| Crystal | Space group | Case | Theory | Remark | Result | observed |
|---|---|---|---|---|---|---|
| NbW3Mo | #42 | pressurized to 2 GPa | MS-PBEl | - | average DOS within approximately ±0.2 eV of the Fermi level 0.434 states/eV per atom | - |
| MnIr2Al3 | #123 | (110) biaxial strain, ε = -2.4% | optB86b-vdW | - | average DOS within approximately ±0.2 eV of the Fermi level 0.441 states/eV per atom; DOS spin polarization near EF -69.81 %; maximum site-projected spin moment 1.443 Bohr magnetons | - |
| CoPd | #62 | - | DFT-PBEsol | - | average DOS within approximately ±0.2 eV of the Fermi level 1.017 states/eV per atom; DOS spin polarization near EF -71.10 %; maximum site-projected spin moment 1.930 Bohr magnetons | Co0.5Pd0.5 (alloy, Fm-3m): ordered moment 1.97 μB (for Co, magnetic diffuse neutron scattering) |
| Y3Ni2Ag3 | #189 | (0001) plane strained biaxially by +2%, remaining dimensions unchanged | DFT-r2SCAN | doubtful: the average over energy may be far from the value at the Fermi level itself, and can even change the other way | average DOS within approximately ±0.2 eV of the Fermi level 0.710 states/eV per atom | - |
| Zr2Mn3Al | #166 | pressurized to 5 GPa | DFT-PBEsol | - | average DOS within approximately ±0.2 eV of the Fermi level 0.992 states/eV per atom | - |
| Pd4SnSb | #99 | - | DFT (LDA) | - | average DOS within approximately ±0.2 eV of the Fermi level 0.462 states/eV per atom | - |
| 3R-Nb2CS2 | - | - | vdW-DF2 | - | average DOS within approximately ±0.2 eV of the Fermi level 0.338 states/eV per atom | - |
| Rb3O4F | #139 | - | DFT-r2SCAN | - | average DOS within approximately ±0.2 eV of the Fermi level 1.437 states/eV per atom | - |
| ScW5 | #12 | - | DFT-HSE06 | - | average DOS within approximately ±0.2 eV of the Fermi level 0.557 states/eV per atom | - |
| VSi2 | I4/mmm | - | r2SCAN+SOC | - | average DOS within approximately ±0.2 eV of the Fermi level 0.378 states/eV per atom | - |
| Sc2GeN | P63/mmc | - | vdW-DF2 | - | average DOS within approximately ±0.2 eV of the Fermi level 0.312 states/eV per atom | - |
| AlB3As4 | #160 | +2% [1-100] uniaxial strain | DFT-PBEsol | - | average DOS within approximately ±0.2 eV of the Fermi level 0.066 states/eV per atom; ΔE vs. the undeformed cell 3.487 meV/atom; tension-positive uniaxial stress 3.715 GPa | - |